cubic lead nickel tungsten oxide Pb2NiWO6 (Fm-3m, No. 225), ε_[001] = +2%, uniaxial by MACE-MPA-0 (machine-learned potential) → volume 13.2 Å³ per atom
trigonal ordered W0.75Mo0.25Se1.5Te0.5 (P3m1, No. 156), ε_biax = +1.5% in the (0001) plane by DFT-LDA → volume 21.1 Å³ per atom
cubic beryllium germanide Be2Ge (Fm-3m, No. 225) by DFT (PBEsol) → volume 12.6 Å³ per atom
trigonal gold yttrium oxide AuYO2 (P3m1, No. 156) by DFT (PBE) → volume 16.8 Å³ per atom
monoclinic ordered Ge0.25Si0.75O2 (C2, No. 5), ε_biax = +3% in the (001) plane by rigid-ion Morse (force field) → volume 15.9 Å³ per atom
η2-AlCu (C2/m) by DFT-LDA → volume 13.3 Å³ per atom [lab value: volume 14.03 Å³/atom (diffraction)]
cubic Ag2O (Pn-3m, No. 224) by DFT (PBEsol) → volume 17.3 Å³ per atom [lab value: volume 17.98 Å³/atom (diffraction)]
rock-salt VC (Fm-3m) by DFT (PBE) → volume 9.0 Å³ per atom [lab value: volume 9.14 Å³/atom (diffraction)]